First-principles data

| Formula | Symmetry | Case | Method | Remark | Highest zone-center phonon frequency [cm-1] | lab value |
|---|---|---|---|---|---|---|
| BaSrZr2O6 | Imm2 | - | SevenNet-l3i5+D3(BJ) (machine-learned potential) | without LO-TO splitting | 788 | - |
| PtBiTe | #31 | - | r2SCAN meta-GGA | without LO-TO splitting | 159 | - |
| CuPt4 | #87 | +1.6% (001) biaxial strain | MEAM (force field) | without LO-TO splitting | 168 | - |
| RaAlInTe4 | #23 | [100] axis strained uniaxially by +2.4% | r2SCAN meta-GGA | without LO-TO splitting | 306 | - |
| strontium zirconate | #148 | - | DFT (PBEsol) | without LO-TO splitting | 644 | - |
| NbRu2 | Immm | - | DFT (PBEsol) | without LO-TO splitting | 203 | - |
| Zr4BN3 | #221 | - | PET-OMAD-S (machine-learned potential) | without LO-TO splitting | 596 | - |
| GeF4 | I-43m | - | vdW-DF-cx | without LO-TO splitting | 703 | - |
| ScAgZnAl | #216 | (001)-plane biaxial strain: +3%, cell clamped out of plane | r2SCAN meta-GGA | without LO-TO splitting | 224 | - |
| InGa2P2Sb | Imm2 | -2.25% uniaxial strain along [010] | r2SCAN meta-GGA | without LO-TO splitting | 343 | - |
| scheelite-type barium molybdate | - | [100] axis strained uniaxially by +0.8% | r2SCAN meta-GGA | without LO-TO splitting | 907 | unstrained BaMoO4 (I41/a): highest zone-centre phonon = 892 cm⁻¹ (spontaneous Raman) |
| B4 magnesium selenide | - | [1-100] axis strained uniaxially by +0.75% | DFT (PBEsol) | without LO-TO splitting | 286 | - |
| In3AlAs4 | #25 | - | r2SCAN meta-GGA | without LO-TO splitting | 344 | - |
| CaMg2Ag2 | #139 | +2% (100) biaxial strain | r2SCAN meta-GGA | doubtful: the k-mesh, or the interpolation on it, may be too coarse; without LO-TO splitting | 281 | - |
| LiRh2Ga | #225 | same cell size and shape as LiRh2Al | r2SCAN meta-GGA | without LO-TO splitting | 449 | - |
| MgZn2Se3 | P3m1 | - | PET-OMAD-S (machine-learned potential) | without LO-TO splitting | 305 | - |